Simulation summary

When cubic ScWF6 (scandium tungsten fluoride) (Fm-3m, no. 225) is calculated with DFT-PBEsol, the volume per atom is 16.5 Å3/atom.
When tetragonal Sc2Hf2CoIrCu2 (P-4m2, no. 115) ((100) in-plane biaxial strain of +3%) is calculated with PET-OMat-S (machine-learned potential), the volume per atom is 17.2 Å3/atom.
When tetragonal MnS (manganese sulfide) (P42/mnm, no. 136) (P = 2.5 GPa) is calculated with DFT-PBEsol, the volume per atom is 18.9 Å3/atom. Experiment gives MnS (F-43m) at ambient pressure a volume of 21.95 Å³/atom (diffraction).
We ran DFT-PBEsol on NbNi8 (I4/mmm) and found that its volume per atom is 11.0 Å3/atom.
We ran WC on orthorhombic Nb2MoO8 (niobium molybdenum oxide) (Cmm2, no. 35) (-2.4% strain applied along the [010] axis) and found that its volume per atom is 13.8 Å3/atom.
When orthorhombic Zr3TiSe4 (zirconium titanium selenide) (Fdd2, no. 43) ((100) in-plane biaxial strain of -2.4%) is calculated with PET-OMAD-S (machine-learned potential), the volume per atom is 18.2 Å3/atom.
We ran r²SCAN+D3(BJ) on SnZrSe2Te2 (C2/m) (remark: doubtful: it relaxed to a cell whose proportions differ from the given one's by over 8%) and found that its volume per atom is 29.7 Å3/atom.
When Hf2Ni4ZnGa (P-31m) is calculated with PET-OMat-S (machine-learned potential), the volume per atom is 14.4 Å3/atom.
We ran DFT-r2SCAN on orthorhombic Ag2SnS2Te (Cmc21, no. 36) and found that its volume per atom is 27.2 Å3/atom.
We ran DFT-HSE06 on tetragonal Sr3MgZr4O12 (strontium magnesium zirconium oxide) (P-42m, no. 111) and found that its volume per atom is 13.4 Å3/atom.
When RbYbS2 (P63/mmc) is calculated with DFT-r2SCAN, the volume per atom is 26.2 Å3/atom. As measured, RbYbS2 (R-3m) has a volume of 26.11 Å³/atom (293 K, diffraction).
When rhombohedral Ca-Ti-Rh compound Ca2TiRh3 (R-3m, no. 166) ((11-20) in-plane biaxial strain of +3.6%) is calculated with PET-MAD-S 1.6 (machine-learned potential), the volume per atom is 19.0 Å3/atom.
When monoclinic CsHTe (P21/m, no. 11) (P = 0.5 GPa) is calculated with DFT-r2SCAN, the volume per atom is 36.8 Å3/atom.
We ran MACE-MPA-0 (machine-learned potential) on trigonal Ni-Pd-Cu-Sn compound Ni2PdCuSn4 (P-3m1, no. 164) and found that its volume per atom is 18.8 Å3/atom.
We ran PET-OMAD-S+D3(BJ) (machine-learned potential) on cubic Kr (Fm-3m, no. 225) and found that its volume per atom is 137.7 Å3/atom.
We ran r²SCAN+D3(BJ) on triclinic C8H5ClN4 (P-1, no. 2) ((001) in-plane biaxial strain of -0.5%) and found that its volume per atom is 10.9 Å3/atom. Experiment gives unstrained C8H5ClN4 (P-1) a volume of 11.48 Å³/atom (187 K, diffraction).
When orthorhombic LaNi2Ge (lanthanum nickel germanide) (Cmcm, no. 63) ((001) in-plane biaxial strain of +0.8%) is calculated with CHGNet 0.3.0 (machine-learned potential), the volume per atom is 18.1 Å3/atom.
We ran DFT-r2SCAN on hexagonal W-Co-Al compound W3Co2Al3 (P-62m, no. 189) and found that its volume per atom is 14.3 Å3/atom.
We ran DFT-PBEsol on monoclinic BaSrLaTaO6 (Cm, no. 8) (+3% strain applied along the [001] axis) and found that its volume per atom is 15.6 Å3/atom.
We ran DFT-HSE06 on tetragonal RuSe2 (ruthenium selenide) (P42/mnm, no. 136) and found that its volume per atom is 19.8 Å3/atom. Measurements on RuSe2 (Pa-3) find a volume of 17.42 Å³/atom (diffraction).
When rhombohedral Ag-In-Sn compound Ag8In3Sn (R3m, no. 160) (+1% strain applied along the [0001] axis) is calculated with DFT-PBEsol, the volume per atom is 19.5 Å3/atom.
When tetragonal CClN (I4mm, no. 107) is calculated with rVV10, the volume per atom is 22.5 Å3/atom. When CClN (Pmmn) is measured, the volume is 21.63 Å³/atom (diffraction).
When Sc4C3 (I-43d) (-2.4% biaxial strain in the (110) plane) is calculated with SevenNet-l3i5 (machine-learned potential), the volume per atom is 13.1 Å3/atom.
We ran DFT-PBEsol on Ta3Pd2 (I4/mmm) (+1.5% biaxial strain in the (100) plane) and found that its volume per atom is 16.5 Å3/atom.
We ran DFT-r2SCAN on orthorhombic LaCe2Fe3Ge9 (lanthanum cerium iron germanide) (Fmm2, no. 42) and found that its volume per atom is 18.2 Å3/atom.
When RuPt5 (C2/m) (at 16 GPa) is calculated with DFT-PBEsol, the volume per atom is 14.1 Å3/atom.
We ran DFT-r2SCAN on trigonal Y3TiSn2N2 (yttrium titanium tin nitride) (P3m1, no. 156) and found that its volume per atom is 19.0 Å3/atom.
We ran vdW-DF2 on monoclinic Cd2Sn2AsSb3 (C2, no. 5) and found that its volume per atom is 37.8 Å3/atom.
When triclinic C8H7BrO2Ru (P-1, no. 2) is calculated with DFT (LDA) (remark: doubtful: the cell isn't fully relaxed), the volume per atom is 10.9 Å3/atom. When it is measured, the volume is 12.71 Å³/atom (298 K, diffraction).
We ran DFT-PBEsol on orthorhombic B2Al3As4Sb (Imm2, no. 44) and found that its volume per atom is 20.0 Å3/atom.
When trigonal Ga3AlN4 (gallium aluminum nitride) (P3m1, no. 156) (+1.6% strain applied along the [0001] axis) is calculated with GFN1-xTB (tight binding), the volume per atom is 12.9 Å3/atom.
When tetragonal CsKCuBrCl6 (P4/nmm, no. 129) is calculated with DFT-HSE06, the volume per atom is 31.3 Å3/atom.